SevenNet-0 (machine-learned potential) predicts that Cu2Se4Tl2Zr in C2/m has an atomic volume of 24.2 Å^3/atom.

r2SCAN meta-GGA gives Pb2Te3 in P1 a ΔEf of -0.34 eV per atom.

r2SCAN meta-GGA predicts that Ni3V in P63/mmc has an atomic volume of 10.9 Å^3/atom. In the lab, Ni3V (I4/mmm) shows a volume of 11.31 Å³/atom (diffraction).

DFT (PBEsol) gives ordered Ba0.5Sr0.5Co2O4 in P-3 (+1.5% uniaxial strain parallel to [0001]) a maximum atom-resolved spin moment of 2.041 μB, a strain-induced change in total energy of 0.967 meV per atom and a uniaxial stress σ (positive in tension) of 1.540 GPa.

MACE-MPA-0 (machine-learned potential) gives FeGe2 in I4/mcm (+2% uniaxial strain along [100]) an atomic volume of 14.8 Å^3/atom.

r2SCAN meta-GGA predicts that Gd2S3-type yttrium oxide in Pnma (ε_biax = -0.8% in the (001) plane) has an electron band mass of 0.65 m0.

PET-OMat-S+D3(BJ) (machine-learned potential) predicts that CH3F in P21/c has an atomic volume of 9.2 Å^3/atom.

r2SCAN0 predicts that As2Ba3In2P2 in Cm (ε_biax = +1.5% in the (001) plane) has a theoretical smallest direct gap of 1.978 eV.

DFT-LDA gives CsHgLiTe2 in I-4m2 a θD from the mean sound velocity of 155.0 K.

HSE06 hybrid DFT predicts that Al3LaMg4 in P4/mmm has a lowest ω_opt(Γ) (< 0 if imaginary) of 87.67 cm⁻¹.

rev-vdW-DF2 gives TaWMoS6 in Cm (-2% biaxial strain in the (001) plane) an average DOS within approximately ±0.2 eV of the Fermi level of 0.331 states/eV per atom, a strain-induced change in total energy of 7.421 meV per atom and a mean in-plane stress (negative in compression) of -3.255 GPa.

r2SCAN meta-GGA predicts that Cu4Ni2Pt in P-1 has an atomic volume of 11.8 Å^3/atom.

r2SCAN+D4 predicts that Al3As7Ga3In in R3m (-2.25% (0001) biaxial strain, out-of-plane dimension fixed) has a theoretical E_gap of 1.09 eV.

HSEsol gives MoVS2Se2 in P-6m2 a magnetization M of 0.17 μB per atom.

vdW-DF2 gives ordered NaSe0.5S0.5 in P63mc (ε_biax = +0.8% in the (10-10) plane) a theoretical smallest direct gap of 0.885 eV.

mTASK predicts that CdCr2GeO6 in R3 (on the lattice of CdCr2SnO6) has a maximum atom-resolved spin moment of 3.192 μB.

mTASK gives Al5As5InSb in Pmm2 an electron band mass of 0.38 m0.

DFT (PBEsol) predicts that Ru2YZn3 in P6/mmm (remark: without LO-TO splitting) has a highest optical phonon frequency at Γ of 284 cm⁻¹.

PBEsol+D3 predicts that Ga2S2Se3 in Cm (remark: doubtful) has a hole effective mass (harmonic mean over directions) of 1.041 m0.

DFT (PBEsol) predicts that N2SbU2 in P-3m1 has a lowest ω_opt(Γ) (< 0 if imaginary) of 102.7 cm⁻¹.

r2SCAN meta-GGA gives FePd2Zn in I4/mmm (up-up-down-down spin configuration) (remark: doubtful) a total energy with respect to the ferromagnetically initialised state of 72.70 meV per Fe atom.

DFT (PBEsol) predicts that B1 cadmium oxide has an average DOS within approximately ±0.2 eV of the Fermi level of 0.235 states/eV per atom, a ⟨vF⟩ of 2.388 10⁵ m/s, a G_VRH of 48.26 GPa, a Young's modulus (Voigt–Reuss–Hill average) of 130.4 GPa, an elastic stiffness coefficient c11 of 214.4 GPa and an elastic stiffness coefficient c12 of 111.5 GPa.

HSE06 hybrid DFT predicts that CaNiSi2 in Cmmm has an atomic volume of 16.7 Å^3/atom.

MACE-MPA-0 (machine-learned potential) gives ordered Sc0.5Ga0.25Al0.25N in I-4 (+1.5% uniaxial strain parallel to [110]) a strain-induced change in total energy of 1.035 meV per atom and a uniaxial stress σ (positive in tension) of 1.662 GPa.